DFT (r2SCAN) run on RaC4O4 (space group I4_1/a) finished: calculated lowest direct bandgap = 3.17 eV
DFT (r2SCAN) run on ThZr(CN2)N2 (space group P-3m1) finished: crystallographic density D_x = 6.37 g/cc, E_compound − E_competing phases = 16 meV/atom, cohesive energy E_c = 6.77 eV per atom
DFT (r2SCAN) run on MgB5 (space group C2/m) finished: V/N = 10 Å³ per atom
rev-vdW-DF2 run on LiI·H2O (space group Pmma) finished: ΔE_f = -1.2 eV per atom [measured: LiH2IO (Pm-3m): formation enthalpy -1.224 eV/atom (powder, 298.15 K, National Bureau of Standards evaluation of thermochemical measurements)]
linear response in PBEsol run on LiIr2Ga (space group Fm-3m) finished: λ = 0.61
hybrid DFT (HSE06) run on NaCuSe (space group P4/nmm) finished: ΔE_f = -0.8 eV per atom
DFT (r2SCAN) run on CsUNbO6 (space group P2_1/c) finished: calculated VBM–CBM gap = 2.7 eV
HSE06, on the structure from r2SCAN+rVV10 run on Tl2TiO3 (space group Pnma) finished: electronic contribution to the relative permittivity at the HSE06 level = 5.63
r2SCAN+rVV10 run on SrSbSeIF (space group P4/nmm) finished: ΔE_f = -1.9 eV per atom
r2SCAN+rVV10 run on KGe3TaO9 (space group P-6c2) finished: ΔE_f = -2.2 eV per atom
DFT (r2SCAN) run on Ti3SnO (space group Pm-3m) finished: net magnetization = 0.7 μ_B/atom
DFT (r2SCAN) run on NaCaAs (space group F-43m) finished: crystallographic density D_x = 2.77 g/cc, E_compound − E_competing phases = -40 meV/atom, cohesive energy E_c = 3.06 eV per atom
vdW-DF-cx run on BaCdTe2 (space group Cmc2_1) finished: V/N = 36 Å³ per atom
r2SCAN, of the electrons alone, at long wavelengths run on CsCu3O2 (space group P-3m1) finished: index of refraction (n) = 2.120, birefringence = 0.557
DFT (r2SCAN) run on CaCuGa3 (space group I4mm) finished: solar absorptance of a flat surface = 35 %, LSPR quality factor −ε′/ε″ (λ = 800 nm) = 0.06, reflectivity at 800 nm = 59 %, daylight transmittance at a film thickness of 10 nm = 25 %, polarization contrast in reflectance at 800 nm = 11 points, ω_p,mid/ω_p,max (principal values) = 1
DFT (r2SCAN) run on ThPd4Ge12 (space group Im-3) finished: V/N = 19 Å³ per atom
PBEsol, from the optical spectrum run on KNi2As2 (space group I4/mmm), wavelength: 633, thickness: 10 finished: plasma frequency ω_p of the free electrons = 4.63 eV
r2SCAN, from the optical spectrum run on Mg4Cd2In2Te (space group I4/mmm) finished: plasma frequency ω_p of the free electrons = 6.23 eV
DFT (r2SCAN) run on Na2SO4 (space group Cmcm) (remark: without LO-TO splitting) finished: ω_max(Γ) = 1202 1/cm [measured: Na2SO4 (thenardite, Fddd): highest zone-centre phonon 1154 cm⁻¹ (Raman spectroscopy)]
TASK run on AsTeI (space group Pnma) finished: excess of the minimum direct energy gap over E_g (DFT, TASK functional) = 0.14 eV
derived from harmonic phonons (r2SCAN+U, with PBEsol+U's Born charges) run on Li3VF6 (space group Pna21) finished: harmonic volumetric heat capacity at 298 K (r2SCAN+U) = 3.36 MJ/(m³·K)
DFT (r2SCAN) run on NbO2Cl (space group P21/m) finished: high-frequency dielectric constant ε_∞ = 4.01
DFT (r2SCAN) run on Mg3V2B2O4 (space group R-3m) finished: r2SCAN harmonic volumetric specific heat at 298 K = 3.30 MJ/(m³·K)
r2SCAN+rVV10 run on AgPoI (space group P4/nmm) finished: crystallographic density D_x = 6.71 g/cc, E_compound − E_competing phases = 111 meV/atom, cohesive energy E_c = 2.43 eV per atom, electronic DOS g(E_F) = 0.25 per eV per atom